Simulation summary

crystal; space group; case; theory; remark; ionization potential [eV]; experiment
MgSiN2; R3m; (11-20) surface, 9.3 Å film; DFT-r2SCAN; -; 4.9; -
zinc-blende GaAs; F-43m; (110) surface, 10.2 Å film; DFT (LDA); -; 5.0; ionisation energy = 5.5 eV (zinc blende, single crystal, (110) face, cleaved in UHV)
Li2TaNbO6; R-3; (11-20)-oriented surface, slab thickness = 5.2 Å; WC; -; 6.6; -
GeSiN2O; P21; (100)-oriented surface, slab thickness = 14.4 Å; PBE+D3(BJ); -; 6.7; -
2H-WSSe; -; 2D sheet, 3L; DFT-PBE; doubtful; 3.6; -
SiGe; Ama2; (100) surface, 9.8 Å film, hydrogen-capped; DFT-PBEsol; -; 4.5; -
GaAlP2; R3m; (11-20) surface, 7.8 Å film; PBE+D3(BJ); -; 5.6; -
C; Fd-3m; (111)-oriented surface, 8.2 Å thick hydrogen-passivated film; DFT-PBEsol; -; 3.7; -
MoW2Te6; -; 2D sheet; DFT-PBEsol; -; 4.8; -
HfGeO4; I41/a; (001) surface, 5.2 Å film; DFT-PBE; -; 7.3; -
Ag2GeS3; Cmc21; (100) surface, 17.5 Å film; PBEsol+D3(BJ); -; 5.6; -
CdCl2; -; sheet; DFT-PBEsol; -; 7.9; -
GePb3C3Sn; P3m1; (11-20) surface, 3.9 Å film; DFT-PBEsol; -; 4.8; -
Rb5H4Cl; I4/mmm; (001)-oriented surface, slab thickness = 12.4 Å; DFT-r2SCAN; -; 3.8; -
InGaO3; R-3; (0001)-oriented surface, slab thickness = 9.4 Å; DFT-PBEsol; -; 6.4; -
Sc2Ge2S5; P-3m1; 2D sheet, 2L; DFT (LDA); -; 6.1; -
Rh2O3; R-3c; (0001)-oriented surface, slab thickness = 6.9 Å; DFT (LDA); -; 5.2; -
BeAgGaS3; P-1; (100)-oriented surface, slab thickness = 14.6 Å; DFT (LDA); -; 6.4; -
GeBiSbTe4; R3m; sheet, 2 layers; DFT-HSE06; doubtful; 5.0; -
TiO2(B); -; (110)-oriented surface, slab thickness = 3.6 Å; RPBE; -; 7.2; TiO2 (P42/mnm): ionisation energy = 8.2 eV ((110) face)
GaS; -; 2D sheet; DFT-PBE; -; 6.2; -
thenardite-type Ag2SO4; -; (001)-oriented surface, slab thickness = 12.3 Å; LAK; -; 6.6; -
scheelite CaWO4; -; (001)-oriented surface, slab thickness = 5.8 Å; DFT-PBEsol; -; 7.4; -
AlBN2; Pmc21; (010) surface, 10.0 Å film; PW91; -; 5.3; -